First-principles data

HISS run on MgScZr2 in Pmm2, (110) surface, 10.3 Å film finished: mean density of states in a window of roughly ±0.2 eV centred on E_F = 0.871 states/eV per atom
DFT-PBEsol run on TaNb2VN4 in P-6m2 finished: lattice parameter a = 2.888 Å, c = 11.21 Å, density ρ = 9.713 g/cc, average nearest-neighbour interatomic distance = 2.164 Å, shortest interatomic distance = 2.105 Å
optPBE-vdW run on YTaN2O in Pnma (remark: doubtful: it includes the strain energy of another functional's geometry) finished: heat of formation = -2.13 eV atom⁻¹
DFT-PBEsol run on Ge3Si in R3m, neutral Si-on-Ge antisite (site 3 of 6), 72-atom cell, Ge-rich (remark: doubtful: the cell isn't fully relaxed) finished: formation enthalpy = -0.08 eV
hybrid DFT (HSE06) run on inverse Heusler Mn2CoSb (remark: doubtful) finished: magnetic moment = 1.00 Bohr magnetons per atom [experimental value: saturation moment per atom 0.98 μB (polycrystal, 5 K, SQUID)]
hybrid DFT (HSE06) run on MgZn2F6 in P-31m, (10-10) surface, 8.8 Å film finished: average nearest-neighbour interatomic distance = 1.966 Å, film thickness t from the outermost nuclear positions = 7.498 Å, shortest interatomic distance = 1.886 Å
PET-MAD-S 1.6 (machine-learned potential) run on Sn4Ge6SiC in Cm finished: compression modulus = 63 GPa
DFT-PBEsol run on Sc3RhCu2 in P-3m1, (10-10) surface, 7.8 Å film finished: work function Φ = 3.47 eV
DFT (r2SCAN) run on Cd4HgO5 in C2/m, (100) surface, 19.3 Å film finished: E_surf = 1.52 J/m²
DFT (LDA) run on IrAu2Zn5 in I4/mmm, (100) surface, 10.0 Å film (remark: doubtful: it includes the strain energy of another functional's geometry) finished: E_surf = 2.00 J/m²
r2SCAN+rVV10 run on HfPtSe2Te2 in P-3m1, I at the Te position (I_Te), 1 in 8 finished: lattice parameter a = 3.818 Å, c = 12.16 Å, mean distance between the dopant and its 3 nearest neighbours = 2.926 Å, volume change per atom = 0.629 %
hybrid DFT (HSE06) run on Cu5Al4 in I4/mmm finished: mean density of states in a window of roughly ±0.4 eV centred on E_F = 0.239 states/eV per atom
DFT-PBEsol run on Ga4NP2As in P3m1 finished: volume = 18.4 Å³/atom
r2SCAN+SOC run on Ba2Ti6O13 in C2/m, Lu substituting for Ti (site 3 of 3), 1 in 12 (remark: doubtful: it includes the strain energy of another functional's geometry) finished: substitutional energy = -0.96 eV
DFT-PBEsol run on Ti5NiSb3 in P63/mcm finished: mean density of states in a window of roughly ±0.4 eV centred on E_F = 0.791 states/eV per atom
rev-vdW-DF2 run on Zn2SnGeO6 in R3, In at the Zn position (In_Zn) (site 2 of 2), 1 in 8 (remark: doubtful: it includes the strain energy of another functional's geometry) finished: substitutional energy = 0.76 eV
PET-OMAD-S (machine-learned potential) run on LaAu4AgGa2 in R-3m finished: compression modulus = 96 GPa
hybrid DFT (HSE06) run on HfO2 in Pca2_1, (110) surface, 10.9 Å film finished: valence band maximum below the vacuum level = 6.59 eV
r2SCAN+D3(BJ) run on Hf5SSe8Te in Cm, 2D slab, 1 layer finished: calculated band gap = 0.87 eV
DFT (r2SCAN) run on In2SnTeO8 in Cmmm finished: average electron effective mass = 0.22 m₀
DFT-PBEsol run on Ba3Sr3Mg3ZnHg2N3 in Pmmm finished: heat of formation = -0.44 eV atom⁻¹
DFT (LDA) run on Mg6BiSbN in F-43m finished: volume = 19.5 Å³/atom
DFT-PBEsol run on Rh5Ni2 in I4/mmm, neutral Rh vacancy (site 2 of 3), 35-atom cell finished: mean density of states in a window of roughly ±0.4 eV centred on E_F = 1.550 states/eV per atom, degree of spin polarisation around E_F = -10.98 %, total spin magnetic moment of the cell = 5.731 Bohr magnetons, largest local magnetic moment (spin contribution) = 0.484 Bohr magnetons
r2SCAN+SOC run on Ca10InHg5 in Cmme, far pair (remark: doubtful: it includes the strain energy of another functional's geometry) finished: pair binding energy (negative = bound) = -0.014 eV